## GaCo4CuSe8 (space group F-43m)
r2SCAN meta-GGA results
energy of formation: -0.41 eV/atom

## Ti6ZnN4 (space group Cmcm)
r2SCAN meta-GGA results
volume: 11.2 Å³/atom

## S12A7 (Sr12Al14O33) (space group I-4), (110)-oriented surface
r²SCAN+rVV10 results
remark: perhaps lowered by a distortion
surface energy: 1.22 J/m2

## lanthanum diarsenide (LaAs2) (space group P2_1/c)
r2SCAN meta-GGA results
volume: 25.5 Å³/atom
experiment: LaAs2 (Cc): volume 24.90 Å³/atom (295 K, diffraction)

## Sr2InNbO6 (space group P21/c), (11-1) surface
r2SCAN meta-GGA results
surface energy: 1.23 J/m2

## anti-K2NiF4-type Sr4Sb2O
r²SCAN+rVV10 results
energy of formation: -1.84 eV/atom

## chalcopyrite copper aluminum telluride
r2SCAN meta-GGA results
electronic permittivity: 8.57
lowest optical vibration at Γ: 61 cm⁻¹
highest vibration at Γ, with the longitudinal shift: 330 cm⁻¹

## ScLa3Se6 (space group R-3)
r²SCAN+rVV10 results
lattice thermal conductivity along a at 300 K by the Boltzmann equation in r2SCAN: 2.03 W/(m K)
lattice thermal conductivity along b at 300 K by the Boltzmann equation in r2SCAN: 2.03 W/(m K)
lattice thermal conductivity along c at 300 K by the Boltzmann equation in r2SCAN: 1.45 W/(m K)
free path beyond which half of the heat is carried at 300 K by the Boltzmann equation in r2SCAN: 47.9 nm
mean lattice thermal conductivity with one isotope of each element at 300 K by the Boltzmann equation in r2SCAN: 1.85 W/(m K)
share of the heat-carrying phonons' scattering that is by four-phonon collisions at 300 K by the Boltzmann equation in r2SCAN: 6.4 %

## Li5Cu6P8O28 (space group P-1)
r²SCAN+U results
shear modulus: 44 GPa
Young's modulus: 112 GPa

## ZrRh3B (space group Pm-3m), (100) surface
r2SCAN meta-GGA results
work function: 3.66 eV

## Ga2Mg4Nd (space group Cmmm)
r2SCAN meta-GGA results
energy of formation: -0.35 eV/atom

## strontium copper tellurate (Sr2CuTeO6) (space group I4/m)
HSE06 hybrid DFT results
highest vibration at Γ, without the longitudinal shift, in HSE06: 761 cm⁻¹
strength of the strongest infrared line in HSE06: 1939 km/mol per formula unit
strength per volume of all the infrared lines in HSE06: 53.09 km/mol per Å³
share of the strongest infrared line in the strength of all, in HSE06: 29 %
experiment: highest zone-centre phonon 750.6 cm⁻¹ (polycrystal, 295 K, Raman)

## beta-Sr2SiO4 (space group P21/c)
Boltzmann equation in the hybrid HSE06 results
share of the lattice thermal conductivity that is tunnelling between modes in HSE06 at 300 K: 25.93 %
ratio of the best direction's lattice thermal conductivity to the worst's at 300 K by the Boltzmann equation in HSE06: 1.46
lattice thermal conductivity in its worst direction at 300 K by the Boltzmann equation in HSE06: 1.41 W/(m K)
mean width of the phonons, as a share of their frequency, in HSE06 at 300 K: 3.5 %
mean lattice thermal conductivity at 300 K by the Boltzmann equation in HSE06: 1.67 W/(m K)

## NaSbI4 (space group C2/m), (111)-oriented surface
r²SCAN+rVV10 results
surface energy: 0.20 J/m2

## Zn2SiO4 (space group I-42d)
r²SCANh results
remark: without LO-TO splitting
top optical phonon: 938 cm-1

## Fe5B2 (space group C2/c), (30-1)-oriented surface
r²SCAN+rVV10 results
work function: 4.48 eV

## O3-type sodium ferrite
r²SCAN+U results
energy of formation: -1.80 eV/atom
experiment: formation enthalpy -698 kJ/mol (trigonal, 298 K)

## GaLa2N3 (space group C2/c)
HSE06, with r²SCAN's spin-orbit correction results
computed band gap in the photodiode: 2.62 eV

## SnSrI4 (space group C2/m)
r²SCAN+rVV10 results
lattice thermal conductivity in its best direction at 300 K by the Boltzmann equation in r2SCAN: 0.94 W/(m K)

## alpha-MnMoO4-type chromium orthovanadate
r²SCAN+U results
energy of formation: -2.35 eV/atom

## Ti3ScN4 (space group Cmmm)
r²SCAN, at 300 K with vibrations results
volume at 300 K with vibrations by r2SCAN: 9.99 Å³ per atom

## tetrafluorodiborane (B2F4) (space group P2_1/c), (100)-oriented surface
r²SCAN+rVV10 results
surface energy: 0.14 J/m2

## MoGa2O6 (space group P4_2/mnm), (110)-oriented surface
r2SCAN meta-GGA results
ionization energy: 7.65 eV

## ZnGeAsP (space group I212121)
r²SCAN+rVV10 results
net moment: 0.00 μB/atom